Computed values

At the DFT (r2SCAN) level, GeC5 in P3m1 shows an average volume per atom of 8 Å^3/atom. At the DFT-PBE level, Co$_{5}$Pd$_{3}$Si$_{2}$Ge$_{2}$ in Pmm2, No. 25 (4.5 GPa) shows an average volume per atom of 12 Å^3/atom. According to EAM (force field), L12 AuCu$_{3}$ (biaxially strained by -1.6% in the (001) plane) has an average volume per atom of 13 Å^3/atom. As measured, unstrained AuCu3 (Pm-3m) has a volume of 13.08 Å³/atom (diffraction). According to PBE+D3(BJ), ordered Mg$_{0.25}$Zn$_{0.75}$S$_{0.75}$Te$_{0.25}$ in P3m1, No. 156 has an average volume per atom of 23 Å^3/atom. At the DFT (LDA) level, Co$_{3}$Fe in Pm$\bar{3}$m, No. 221 (remark: not the ground state) shows an average volume per atom of 10 Å^3/atom. At the GFN1-xTB (tight binding) level, SiGe3 in P-4m2 shows an average volume per atom of 24 Å^3/atom. According to DFT-PBE, HfV$_{3}$O$_{8}$ in P$\bar{4}$m2, No. 115 has an average volume per atom of 10 Å^3/atom. According to DFT-PBE, Ga$_{2}$Al$_{2}$N$_{2}$AsP in P2, No. 3 (biaxially strained by +0.5% in the (001) plane) has an average volume per atom of 16 Å^3/atom. At the DFT-PBEsol level, CoFe in Cmmm, No. 65 (8 GPa) shows an average volume per atom of 11 Å^3/atom. In experiments on CoFe (Pm-3m) at ambient pressure, the volume is 11.66 Å³/atom (diffraction). At the DFT-PBEsol level, FePtPdNi in Pmmm shows an average volume per atom of 13 Å^3/atom. According to PET-OMat-S (machine-learned potential), La$_{3}$Ti$_{2}$N$_{3}$O$_{4}$ in I$\bar{4}$m2, No. 119 (4 GPa) has an average volume per atom of 13 Å^3/atom. According to PET-OMAD-S (machine-learned potential), TiSnS4 in Imma has an average volume per atom of 21 Å^3/atom. According to PET-OMat-S (machine-learned potential), GeSi$_{2}$O$_{6}$ in C2, No. 5 (uniaxial [100] strain of +2%) has an average volume per atom of 14 Å^3/atom. At the DFT-PBEsol level, CsCdAs3O6 in R3 shows an average volume per atom of 20 Å^3/atom. According to PET-OMat-S+D3(BJ) (machine-learned potential), IrSbS in Pca2$_{1}$, No. 29 has an average volume per atom of 18 Å^3/atom. Experiment gives it a volume of 18.23 Å³/atom (diffraction). According to SevenNet-l3i5 (machine-learned potential), ordered GaAl$_{0.5}$In$_{0.5}$S$_{3}$ in Cm, No. 8 has an average volume per atom of 22 Å^3/atom. According to DFT (r2SCAN), wurtzite InN in P63mc has an average volume per atom of 16 Å^3/atom. As measured, it has a volume of 15.39 Å³/atom (diffraction). According to DFT-PBEsol, Ga$_{2}$AlAs$_{3}$ in I$\bar{4}$m2, No. 119 has an average volume per atom of 23 Å^3/atom. At the MACE-MPA-0 (machine-learned potential) level, ordered Ge$_{0.125}$Si$_{0.875}$ in P$\bar{4}$3m, No. 215 shows an average volume per atom of 21 Å^3/atom. According to DFT-PBEsol, Ba$_{3}$Al$_{2}$Si$_{2}$ in Immm, No. 71 has an average volume per atom of 30 Å^3/atom. In experiments on it, the volume is 29.86 Å³/atom (diffraction). According to DFT-PBEsol, Fe$_{2}$Co$_{3}$Ni$_{3}$ in Pmc2$_{1}$, No. 26 has an average volume per atom of 11 Å^3/atom. According to DFT-PBE, YPt$_{2}$Ga$_{2}$ in I4/mmm, No. 139 has an average volume per atom of 18 Å^3/atom. At the DFT (r2SCAN) level, sphalerite-type CdTe shows an average volume per atom of 35 Å^3/atom. Experimentally, it has a volume of 34.01 Å³/atom (diffraction). According to MACE-MPA-0 (machine-learned potential), YHF in F$\bar{4}$3m, No. 216 (12 GPa) has an average volume per atom of 12 Å^3/atom.